{"compound": "NiAs-type MnSe", "space_group": "P63/mmc", "method": "r2SCAN", "electron band mass [m_0]": 0.90}
{"compound": "MoO3", "space_group": "Ima2", "measured": "MoO3 (Pnma): formation enthalpy -745.3 kJ/mol (298 K, Kubaschewski thermochemical tables)", "method": "r2SCAN+rVV10", "ΔHf [eV/atom]": -2.07}
{"compound": "Hf2NCl2", "space_group": "P-3m1", "method": "PBEsol", "magnetic moment per atom [Bohr magnetons per atom]": 0.00}
{"compound": "NaGe2H2(OH)", "space_group": "P-3m1", "method": "r2SCAN+rVV10", "conduction-band density of states effective mass [m_0]": 0.26, "lightest principal electron mass [m_0]": 0.07, "largest principal value of the conduction-band effective mass tensor [m_0]": 23.74, "splitting between the lowest and next conduction bands at the conduction band minimum [eV]": 0.23, "DOS effective mass md* for holes [m_0]": 2.11, "smallest principal effective mass of holes [m_0]": 0.27}